Simulation summary

Task: estimate the DFT-LDA result for InSiTe3 in P-31m.
Answer: calculated widest gap near the Fermi level 0.292 eV and calculated gap between filled and empty levels 0.292 eV

Task: estimate the TPSSh result for a Se dopant on a S site (SeS) in BeAg2GeS4 in I-4 (5% Se).
Answer: calculated widest gap near the Fermi level 2.352 eV and calculated gap between filled and empty levels 2.352 eV

Task: estimate the DFT-LDA result for a Se dopant on an O site (SeO) in a sheet of Ge2O3 (1 in 18).
Answer: calculated widest gap near the Fermi level 3.028 eV and calculated gap between filled and empty levels 3.028 eV

Q: What does PBE0 give for P substituting for N (next to 1 Al and 3 Ga) in InGa5Al2N8 in P-4m2 (1 in 16)?
A: The calculated widest gap near the Fermi level is 3.074 eV and the calculated gap between filled and empty levels is 3.074 eV.

Task: estimate the hybrid DFT (HSE06) result for a Sb dopant on a Se site (SbSe) in Ba3SeF3 in R-3 (1 in 4).
Answer: calculated widest gap near the Fermi level 0.479 eV, calculated gap between filled and empty levels 0.232 eV, net spin moment of the cell 1 μB and largest spin moment on one atom 0.021 μB

Q: What does r²SCAN50 give for a neutral vacancy on the O sublattice (VO) in alpha-manganese(III) oxide in Ia-3 (40-atom cell)?
A: The calculated widest gap near the Fermi level is 3.681 eV, the calculated gap between filled and empty levels is 3.681 eV, the net spin moment of the cell is 66 μB and the largest spin moment on one atom is 4.284 μB.
Measurements on Mn2O3 (Ia-3) find a band gap of 1.4 eV (film, optical absorptance).

Task: estimate the DFT (PBEsol) result for a Ni dopant on a W site (NiW) in strontium tungstate in C2/c (1 in 4) (remark: doubtful: it relaxed to a cell whose proportions differ from the given one's by over 8%).
Answer: calculated widest gap near the Fermi level 2.328 eV and calculated gap between filled and empty levels 0.215 eV

Task: estimate the DD-r²SCANH result for a neutral U vacancy in Ba2CaUO6 in P21/c (40-atom cell) (remark: doubtful).
Answer: calculated widest gap near the Fermi level 3.801 eV